- VZrF₆ (Fm-3m): r²SCAN volume 16.9 Å³/atom [expt.: volume = 16.74 Å³/atom (diffraction)]
- TaFePd6 (P4/mmm), (100) surface: r²SCAN surface energy 2.01 J/m2
- TiHf₂N₃ (P6₃/mmc): r²SCAN bulk modulus 268 GPa
- BaAl4S7 (Pmn21): HSE computed band gap 4.05 eV
- cadmium germanium phosphide chalcopyrite: the relaxation of a second structure type (r2SCAN+rVV10) computed change of the functional's gap to the α-NaFeO2-type form -1.31 eV, change of volume to the α-NaFeO2-type form -17.9 %
- LiSrCaGe3 (Fmmm): r²SCAN formation energy -0.62 eV/atom
- (11-3) double perovskite calcium orthotellurate surface: r2SCAN+rVV10 surface energy 1.51 J/m2
- Co₆MoTa (P-6m2): r²SCAN magnetic moment 0.00 μB/atom